[PBEsol] monoclinic Al2N4ScY [#5]: calculated widest gap near the Fermi level = 0.868 eV, calculated gap between filled and empty levels = 0.868 eV
[GFN1-xTB (tight binding)] trigonal GeSi5 [#164]: calculated widest gap near the Fermi level = 0.502 eV, calculated gap between filled and empty levels = 0.502 eV
[PBE] GeSiO4 [C2221]: calculated widest gap near the Fermi level = 4.069 eV, calculated gap between filled and empty levels = 4.069 eV
[PBE] monoclinic GeN4Si2 [#11], O_N center (site 4 of 4), sublattice concentration 1/16: calculated widest gap near the Fermi level = 3.249 eV, calculated gap between filled and empty levels = 0.000 eV
[HSEsol] trigonal SSeW [#156]: calculated widest gap near the Fermi level = 0.859 eV, calculated gap between filled and empty levels = 0.859 eV [observed: SSeW (P3m1): optical gap = 1.9 eV (film, 1 layer, 0 K, photoluminescence)]
[HSE06@PBE] monoclinic GeN4SiSn [#6], Ge_Sn^{0} center (site 1 of 2), supercell size: 28 atoms: calculated widest gap near the Fermi level = 3.103 eV, calculated gap between filled and empty levels = 3.103 eV
[HSEsol] geikielite (MgO3Ti): calculated widest gap near the Fermi level = 5.199 eV, calculated gap between filled and empty levels = 5.199 eV [observed: band gap = 3.7 eV (298 K)]
[PBEsol] monoclinic NbO4Y [#13], N_O center (4-fold site), 12.5% N doping: calculated widest gap near the Fermi level = 2.029 eV, calculated gap between filled and empty levels = 0.066 eV [observed: undoped NbO4Y (monoclinic fergusonite, C2/c): band gap = 4.56 eV (powder, 300 K, diffuse reflectance)]
[vdW-DF2] Zn2GaAl3O8 [Cm]: calculated widest gap near the Fermi level = 2.880 eV, calculated gap between filled and empty levels = 2.880 eV
[HSE06] trigonal Al2GaN3 [#156], V_Al^{0} center (site 4 of 4), supercell size: 48 atoms: calculated widest gap near the Fermi level = 1.566 eV, calculated gap between filled and empty levels = 0.926 eV, net spin moment of the cell = 3 μB, largest spin moment on one atom = 0.533 μB [observed: Al2GaN3 (alloy, P63mc): band gap = 4.87 eV (film, optical transmittance and reflectance)]
[r²SCAN] trigonal C5Si3Ti2 [#156]: calculated widest gap near the Fermi level = 1.452 eV, calculated gap between filled and empty levels = 1.452 eV
[HSE06@PBE] scheelite-type GeHfO4, N_O center, sublattice concentration 1/16: calculated widest gap near the Fermi level = 2.854 eV, calculated gap between filled and empty levels = 2.633 eV, net spin moment of the cell = 1 μB, largest spin moment on one atom = 0.273 μB
[PBE0] rhombohedral N8Sb3V3 [#146], Ge_N center (next to 3 V), sublattice concentration 1/16 (remark: doubtful: the moment doesn't fit the electron count, so bands are partly filled on this k-mesh): calculated widest gap near the Fermi level = 1.499 eV, calculated gap between filled and empty levels = 0.000 eV, net spin moment of the cell = 0.750 μB, largest spin moment on one atom = 0.263 μB
[HSE06@PBE] tetragonal InLiO2, ε_biaxial = +1.2%, strain plane (001): calculated widest gap near the Fermi level = 3.353 eV, calculated gap between filled and empty levels = 3.353 eV [observed: unstrained InLiO2 (tetragonal, I41/amd): band gap = 4.0 eV (powder, UV-vis diffuse reflectance)]
[LAK] monoclinic ordered Mg0.4Zn0.6S [#8]: calculated widest gap near the Fermi level = 3.392 eV, calculated gap between filled and empty levels = 3.392 eV
[PBE] trigonal As2Ga3P [#156], Te_As center (site 1 of 4), sublattice concentration 1/12: calculated widest gap near the Fermi level = 0.331 eV, calculated gap between filled and empty levels = 0.000 eV
[HSE06] monoclinic ordered Ga0.25Al0.75N [#6]: calculated widest gap near the Fermi level = 4.932 eV, calculated gap between filled and empty levels = 4.932 eV [observed: Ga0.25Al0.75N (alloy, wurtzite, P63mc): band gap = 5.25 eV (film, 300 K, deep-UV photoluminescence)]
[HSE06@PBE] cubic ordered Mg0.25Zn0.75O [#221], F_i^{0} center, supercell size: 32 atoms: calculated widest gap near the Fermi level = 2.558 eV, calculated gap between filled and empty levels = 2.558 eV, net spin moment of the cell = 1 μB, largest spin moment on one atom = 0.308 μB [observed: Mg0.25Zn0.75O (alloy, wurtzite, P63mc): band gap = 3.8 eV (film, 300 K, optical absorption)]
[HSE06@PBE] triclinic AlGaO3 [#1], Ga_Al^{0} center (6-fold site), supercell size: 30 atoms: calculated widest gap near the Fermi level = 4.670 eV, calculated gap between filled and empty levels = 4.670 eV [observed: AlGaO3 (alloy, R-3c): band gap = 6.45 eV (film, XPS energy-loss onset)]
[HSE06@PBE] trigonal LaO3Y [#156], Y_La^{0} center, 30-atom supercell at +2% (0001) epitaxial strain: calculated widest gap near the Fermi level = 5.668 eV, calculated gap between filled and empty levels = 5.668 eV
[PW91] trigonal Al2Ga3N6Sc [#156], Sn_Al center (site 2 of 2), 25% Sn doping (remark: doubtful: the moment doesn't fit the electron count, so bands are partly filled on this k-mesh): calculated widest gap near the Fermi level = 0.661 eV, calculated gap between filled and empty levels = 0.000 eV
[HSE06@PBE] alpha-GeTe, S_Te center, sublattice concentration 1/16: calculated widest gap near the Fermi level = 0.551 eV, calculated gap between filled and empty levels = 0.551 eV [observed: undoped GeTe (R3m): optical gap = 0.8 eV (crystalline, approximate absorption edge, probably Burstein-shifted above the true gap)]
[AM05] monoclinic ordered Ge0.5Si2.5N4 [#6], V_N^{0} center (site 6 of 8), supercell size: 28 atoms (remark: doubtful): calculated widest gap near the Fermi level = 1.485 eV
[B3LYP] rock-salt KCl [Fm-3m], Se substituting for Cl, 1 in 16: calculated widest gap near the Fermi level = 3.514 eV, calculated gap between filled and empty levels = 1.813 eV, net spin moment of the cell = 1 μB, largest spin moment on one atom = 0.516 μB [observed: undoped KCl (Fm-3m): optical gap = 7.8 eV (lowest absorption peak)]